Calculated properties

K₂SiAs₂ (space group Ibam, orthorhombic) / HSE06, on the structure from r2SCAN+rVV10 / electronic permittivity in HSE06: 5.49
NbZn2Ga (space group P4/mmm) / r2SCAN+rVV10 / bulk modulus: 145 GPa
Rh₃Y(101̄2) surface (space group P6₃/mmc, hexagonal) / r2SCAN / work function: 3.80 eV
AlGaCo₂ (space group P4/mmm, tetragonal) / r2SCAN / bulk modulus: 184 GPa
Li₂W₂O₇ (lithium ditungstate) (space group P1̄, triclinic) / DD-r2SCANH with spin-orbit coupling / calculated band gap: 6.48 eV; vs observed: band gap = 4.03 eV (powder, UV-Vis diffuse reflectance)
Fe11O12 (space group P-1) / r2SCAN+U / calculated band gap: 1.35 eV
(C₂H₇ON₄)(C₂N₃) (space group C2/c, monoclinic) / HSE06 / calculated least direct gap: 5.55 eV
GaFe₃Ge₂ (space group P6/mmm, hexagonal) / r2SCAN, at 300 K with vibrations / volume at 300 K with vibrations by r2SCAN: 14.71 Å³ per atom
Ag₃Sr₂ (space group Cmcm, orthorhombic) / r2SCAN / phonon-limited resistivity at 300 K along the best direction in r2SCAN, with any correction for spin-orbit coupling: 12.77 μΩ cm
HgGaSbTe (space group R3m) / HSEsol / calculated least direct gap: 0.26 eV / calculated band gap with spin-orbit coupling: 0.00 eV / density: 7.01 g/cm³ / energy above competing phases: 8 meV/atom
Al₃GaMn (space group Imma, orthorhombic) / r2SCAN / energy of formation: -0.08 eV/atom
FeMn₂B₂ (space group P4/mbm, tetragonal) / r2SCAN+DMFT at 600 K with a fixed double counting / resistivity's change with a tenth of the assumed scattering rate: 16 % / paramagnet's electronic thermal conductivity at 600 K by DMFT: 16.0 W/(m K)